Calculations on In$_{4}$Se$_{3}$S$_{2}$ [C2/m] with DFT (LDA) yield a calculated energy band gap of 0.0 eV.
With DFT-HSE06, we obtain for Na2CdGeSe4 [I-42m] a calculated minimum vertical band gap of 2.373 eV.
With r2SCAN+rVV10, we obtain for Pd$_{2}$AgSn intermetallic [Fm$\bar{3}$m] a V/N of 16 Å³/atom.
Calculations on Pb$_{2}$ZnSnTe$_{4}$ (lead zinc tin telluride) [R3m] with DFT-PBEsol yield a D(E) averaged from about 0.2 eV below to about 0.2 eV above E$_{F}$ of 0.132 states/eV per atom.
With DFT-PBEsol, we obtain for Cd2PtO4 [Pbam] a bulk modulus B$_{0}$ of 159 GPa.
Calculations on TaTi$_{2}$N$_{3}$ (tantalum titanium nitride) [P6$_{3}$mc] with MACE-MPA-0 (machine-learned potential) yield a stiffness matrix element C44 of 64.74 GPa, a Voigt-Reuss-Hill Poisson ratio ν$_{VRH}$ of 0.387, an aggregate compressional wave velocity V$_{P}$ of 6.397 km s⁻¹, a transverse sound velocity v$_{t}$ of the polycrystalline aggregate of 2.749 km s⁻¹ and a Debye temperature (elastic) of 403.2 K.
With SevenNet-l3i5 (machine-learned potential), we obtain for MoTa2NbC4 [P4/mmm] a formation enthalpy of -0.4 eV/atom.
Calculations on aluminium chloride [R$\bar{3}$] (P = 3 GPa) with rVV10 (remark: without LO-TO splitting) yield a highest-frequency Γ mode without LO–TO splitting of 433 cm⁻¹.
Calculations on ordered Mg$_{0.25}$Cd$_{0.75}$Te [Amm2] with LC-ωPBE yield a calculated energy band gap of 6.6 eV.
With DFT-r2SCAN, we obtain for AlTaO$_{4}$ (aluminum tantalum oxide) [C2/m] a lowest zone-center optical phonon frequency (negative if imaginary) of 96.97 cm⁻¹, an average ε$_{∞}$ of 3.647 and an orientationally averaged refractive index in the long-wavelength limit of 1.910.
With DFT (LDA), we obtain for Cu$_{2}$CrS$_{4}$ (copper chromium sulfide) [P$\bar{4}$2m] ((001)-plane biaxial strain: +2%, cell clamped out of plane) a calculated energy band gap of 0.2 eV.
Calculations on Al2B3P4Sb [R3m] with DFT-HSE06 yield a formation enthalpy of -0.2 eV/atom.
With WC, we obtain for RbAuSeS [Pmc2$_{1}$] an electron effective mass of 0.67 m_e.
With DFT-HSE06, we obtain for Cd$_{2}$SnO$_{4}$ (cadmium tin oxide) [Pbam] ((100)-plane biaxial strain: -1.2%) a unit cell dimension a of 5.623 angstrom, a b lattice parameter of 9.853 angstrom, a c lattice constant of 3.156 angstrom, a mass per unit volume of 7.741 g/cm3, a ⟨d$_{NN}$⟩ of 2.123 angstrom and a minimum distance from Cd to its nearest neighbors of 2.274 angstrom. In the lab, Cd2SnO4 (Pbam) shows a = 5.546, b = 9.888, c = 3.193 Å (diffraction, on the paper's own axes).
With MACE-MPA-0 (machine-learned potential), we obtain for W$_{4}$Rh intermetallic [R$\bar{3}$m] a polycrystalline shear modulus in the Voigt-Reuss-Hill approximation of 90.07 GPa, a polycrystalline Young's modulus (Hill) of 242.3 GPa, a stiffness matrix element C11 of 403.9 GPa, a stiffness matrix element C12 of 216.1 GPa, a stiffness matrix element C13 of 173.1 GPa and a stiffness matrix element C33 of 414.5 GPa.
Calculations on Zr$_{2}$W$_{2}$C$_{3}$ (zirconium tungsten carbide) [Imm2] (in the Ti$_{2}$W$_{2}$C$_{3}$ lattice) with MS1 yield a D(E) averaged from about 0.2 eV below to about 0.2 eV above E$_{F}$ of 0.355 states/eV per atom.
With BEEF-vdW, we obtain for Cu$_{2}$ZnSnS$_{4}$ (copper zinc tin sulfide) [I$\bar{4}$] ((001)-plane biaxial strain: -2.4%) a calculated minimum vertical band gap of 0.197 eV.
Calculations on Sc$_{2}$InGaO$_{6}$ (scandium indium gallium oxide) [P$\bar{3}$m1] (-1% [0001] uniaxial strain) with MACE-MPA-0 (machine-learned potential) yield a total energy per atom referenced to zero strain of 0.806 meV atom⁻¹ and a longitudinal stress in uniaxial tension (+) or compression (−) of -2.050 GPa.
Calculations on VMoP$_{2}$ (vanadium molybdenum phosphide) [P$\bar{3}$m1] with MACE-MPA-0 (machine-learned potential) yield a V/N of 14 Å³/atom.
Calculations on NaAgTe (sodium silver telluride) [F$\bar{4}$3m] with SevenNet-0 (machine-learned potential) yield an aggregate compressional wave velocity V$_{P}$ of 2.948 km s⁻¹, a transverse sound velocity v$_{t}$ of the polycrystalline aggregate of 1.392 km s⁻¹ and a Debye temperature (elastic) of 154.0 K.
With DFT-r2SCAN, we obtain for Li$_{2}$YSbSe$_{4}$ [P2/m] an average ε$_{∞}$ of 8.554 and an orientationally averaged refractive index in the long-wavelength limit of 2.925.
Calculations on LiScSe$_{2}$ (lithium scandium selenide) [R$\bar{3}$m] with AM05 yield a formation enthalpy of -1.7 eV/atom.
Calculations on Ba2La4SO7 [R3m] (+4.5% biaxial strain in the (0001) plane) with PET-OMAD-S+D3(BJ) (machine-learned potential) yield a V/N of 21 Å³/atom.
Calculations on CoPtSe4 [P2/m] (-1.5% uniaxial strain along [010]) with rVV10 (remark: without LO-TO splitting) yield a highest-frequency Γ mode without LO–TO splitting of 255 cm⁻¹.